DFT results

Task: estimate the MACE-MPA-0 (machine-learned potential) result for tetragonal TaMo8 (I4/mmm, #139) (+0.75% shear strain between [001] and [100]).
Answer: E_strain 0.234 meV/atom and shear stress τ 0.628 GPa

Task: estimate the r²SCAN result for cubic TiNbV4 (F-43m, #216).
Answer: volume 14.9 Å³ per atom

Task: estimate the MS1 result for trigonal BAl5N4P2 (P3m1, #156) (remark: doubtful: it includes the strain energy of another functional's geometry).
Answer: formation energy from the elements -0.98 eV atom⁻¹

Q: What does PET-OMAD-S+D3(BJ) (machine-learned potential) give for hexagonal Al3PAs2 (P63mc, #186) (-3% uniaxial strain along [1-100])?
A: The E_strain is 6.094 meV/atom and the σ_uniaxial (tensile > 0) is -3.032 GPa.

Q: What does r²SCAN give for orthorhombic disodium tetrachloromercurate (Cmmm, #65)?
A: The volume is 25.3 Å³ per atom.

Q: What does r²SCAN give for wurtzite cadmium monosulfide (+3% uniaxial strain along [0001])?
A: The volume is 25.7 Å³ per atom.
In the lab, unstrained CdS (P63mc) shows a volume of 25.12 Å³/atom (diffraction).

Q: What does MS2 give for cubic NbRu3B (Pm-3m, #221)?
A: The volume is 13.2 Å³ per atom.

Q: What does LDA give for Mo2RhIr (Pmmm)?
A: The calculated Eg is 0.00 eV.

Task: estimate the HSE result for ZrTaAlC (P-6m2) (remark: doubtful: it includes the strain energy of another functional's geometry).
Answer: formation energy from the elements -0.74 eV atom⁻¹

Q: What does r²SCAN give for cubic Ba2SrSeO6 (Fm-3m, #225) (remark: without LO-TO splitting)?
A: The ω_max(Γ) is 725 cm-1.

Task: estimate the GGA-PBEsol result for tetragonal In2SnS (I-42d, #122) (+0.75% uniaxial strain along [110]).
Answer: calculated Eg 0.00 eV

Q: What does r²SCAN give for orthorhombic Cd2HgZnSe3S (Pmm2, #25) (-1.2% biaxial strain in the (001) plane)?
A: The frequency of the lowest Γ-point optical mode (negative values denote imaginary frequencies) is 20.13 cm-1.